Computed values

Formula; Space group; System; Theory; Formation energy from the elements [eV per atom]; experiment
trigonal AlGe2Si2As; P3m1; -; r2SCAN+rVV10; -0.14; -
orthorhombic Cu3SiAsSe3; Pmn21; -; r2SCAN; -0.22; -
MoTe2; Pmn21; -; r2SCAN+rVV10; -0.29; MoTe2 (P21/m): formation enthalpy -84 kJ/mol, or -0.2902 eV/atom (powder, 298.15 K, quoted from O'Hare and Hope)
monoclinic PbSnGe2Te4; Cm; -; r2SCAN+rVV10; -0.19; -
Fe2NiPt; P4/mmm; -; r2SCAN; -0.24; -
Li2Tl12TiNb6O24; C2/m; -; HSE06; -1.91; -
monoclinic diphosphorus trisulfide (P2S3); P2/c; -; r2SCAN+rVV10; -0.18; P2S3 (phase not stated): formation enthalpy -19.2 kcal/mol (298 K)
orthorhombic LaAlN2; Pbca; no spin; r2SCAN; -1.42; -
monoclinic BiInSe2; C2; -; r2SCAN+rVV10; -0.41; -
LiLa3Y3Al3Se14; P3; -; r2SCAN+rVV10; -1.84; -
orthorhombic Ba5In2Se8; Fmm2; -; r2SCAN; -1.78; -
trigonal HgNb6S8; P-3; -; r2SCAN; -1.21; -
monoclinic SrY2Te4; P2/m; -; r2SCAN+rVV10; -1.77; -
orthorhombic Ba4Mn2O7; Cmce; -; r2SCAN; -2.68; -
tetragonal tellurium(IV) oxide (TeO2); P41212; -; HSE06; -0.95; formation enthalpy -322.7 kJ/mol
HfB2O5; P-1; -; r2SCAN; -3.02; -
orthorhombic lanthanum nickel dicarbide (LaNiC2); Amm2; -; r2SCAN; -0.34; -
Re7Ir; Pmma; -; r2SCAN; -0.11; -
Mn3Fe2Ge3; P63/mcm; -; r2SCAN; -0.14; -
cubic LiPd2Te; Fm-3m; -; r2SCAN; -0.51; -
trigonal zinc antimonate (ZnSb2O6); P-31m; -; r2SCAN; -1.52; -
orthorhombic BaGeO2; Cmcm; -; r2SCAN; -2.28; -
triclinic Pd6Au2O9; P-1; -; r2SCAN; -0.44; -
hexagonal Tb5Al3; P63/mcm; -; PBEsol; -0.24; -
trigonal Te7S; P3221; -; r2SCAN+rVV10; 0.04; -
rhombohedral AlSi8As; R3m; -; r2SCAN+rVV10; -0.08; -
π-terbium borate; C2/c; -; r2SCAN; -3.39; -
monoclinic LiCuO2; P21/c; -; HSE06; -1.06; -
SrLaTi2O5N; Pc; -; HSEsol; -3.16; -
HfW2O8; C2/c; -; HSE06; -2.51; -
trigonal Mo2SiSe2S4; P-3m1; -; r2SCAN+rVV10; -0.79; -
cubic Sc3Au3Sb4; I-43d; -; r2SCAN+rVV10; -0.69; -